Computed values

Cu2CdGeSe2Te2 (C2, No. 5), biaxial ε_∥ = -0.8%, (010) plane by DFT-HSE06 => theoretical smallest valence-to-conduction band gap at the same k-point 0.826 eV, strain energy 0.830 meV/atom, mean biaxial stress (tension positive) -0.515 GPa
cesium tetraiodozincate (Cs2ZnI4) (P2_1/m, No. 11), same cell size and shape as Cs2CdI4 by DFT-HSE06 => theoretical smallest valence-to-conduction band gap at the same k-point 4.307 eV
BeZnHg3Te5 (Pm), -1% biaxial strain in the (001) plane by DFT-HSE06 => theoretical smallest valence-to-conduction band gap at the same k-point 0.781 eV, strain energy 1.176 meV/atom, mean biaxial stress (tension positive) -0.852 GPa
Al4ZrGeO10 (Amm2, No. 38) by DFT-HSE06 => theoretical smallest valence-to-conduction band gap at the same k-point 5.846 eV, hole effective mass m_h* harmonically averaged over directions 1.299 mₑ
SiH3F2NOS (P-1, No. 2), at p = 0.5 GPa by B1WC => theoretical smallest valence-to-conduction band gap at the same k-point 7.149 eV
ordered NbReS3.5Te0.5 (Pm, No. 6), [010] axis strained uniaxially by +1.5% by DFT (LDA) => theoretical smallest valence-to-conduction band gap at the same k-point 1.087 eV
γ-Ba4Ta2O9 (P6_3/m, No. 176), [1-100] axis strained uniaxially by +1.2% by LC-ωPBE => theoretical smallest valence-to-conduction band gap at the same k-point 11.06 eV
ordered GaTe0.125Se0.5S0.375 (P3m1, No. 156), biaxial ε_∥ = -2.4%, (0001) plane by HSE06+D3 => theoretical smallest valence-to-conduction band gap at the same k-point 1.076 eV
CaNb2O6 (P4/mmm) by WC => theoretical smallest valence-to-conduction band gap at the same k-point 2.131 eV
lanthanum yttrium oxide (LaYO3) (P-6m2, No. 187), biaxial ε_∥ = +0.8%, (0001) plane by DFT-HSE06 => theoretical smallest valence-to-conduction band gap at the same k-point 3.509 eV, hole effective mass m_h* harmonically averaged over directions 1.569 mₑ, strain energy 1.576 meV/atom, mean biaxial stress (tension positive) 1.734 GPa
lithium stannate (Li2SnO3) (Cmc2_1, No. 36) by DFT-PBEsol => theoretical smallest valence-to-conduction band gap at the same k-point 2.082 eV
C17H13F3O5S (P-1, No. 2) by TASK => theoretical smallest valence-to-conduction band gap at the same k-point 2.137 eV
Pb5SSe4 (Immm) by MGGAC => theoretical smallest valence-to-conduction band gap at the same k-point 0.817 eV
Ag3AuTe2 (I4132) by WC (remark: doubtful: the gap is so narrow that the bands may be crossed or inverted) => theoretical smallest valence-to-conduction band gap at the same k-point 0.236 eV; vs measured: band gap = 0.58 eV (cubic petzite, powder, 300 K, UV-Vis-NIR diffuse reflectance)
CdI2-type silicon disulfide, at p = 2 GPa by r2SCAN+D3(BJ) => theoretical smallest valence-to-conduction band gap at the same k-point 2.358 eV
CaMoSe4 (I4_1/a, No. 88) by LC-ωPBE => theoretical smallest valence-to-conduction band gap at the same k-point 5.170 eV
MgAg2F8 (I422, No. 97) by DFT-HSE06 => theoretical smallest valence-to-conduction band gap at the same k-point 3.271 eV, optical transition energy (median) 6.286 eV
ordered GaAs0.2Sb0.8 (I-4, No. 82) by GW (G₀W₀@r2SCAN) => theoretical smallest valence-to-conduction band gap at the same k-point 0.970 eV; vs measured: GaAs0.2Sb0.8 (alloy, F-43m): band gap = 0.68 eV (polycrystal, 300 K, optical)
PbZnS2 (I-42d, No. 122) by DFT-PBEsol => theoretical smallest valence-to-conduction band gap at the same k-point 1.422 eV
Na2Sc2As2O (I4/mmm, No. 139), [001] axis strained uniaxially by +3.6% by DFT-HSE06 (remark: doubtful) => theoretical smallest valence-to-conduction band gap at the same k-point 0.281 eV
cubic sodium selenoantimonate (I-43m, No. 217) by DFT-HSE06 => theoretical smallest valence-to-conduction band gap at the same k-point 1.826 eV
Ti6In2O (Fm-3m, No. 225) by DFT-HSE06 => theoretical smallest valence-to-conduction band gap at the same k-point 0.550 eV
Ca4MgCdP2As2 (Cm), +0.5% biaxial strain in the (001) plane by DFT-r2SCAN => theoretical smallest valence-to-conduction band gap at the same k-point 1.793 eV
C16H28N2O2Zn (C2, No. 5) by RS-DDH (remark: doubtful: the k-mesh, or the interpolation on it, may be too coarse) => theoretical smallest valence-to-conduction band gap at the same k-point 6.087 eV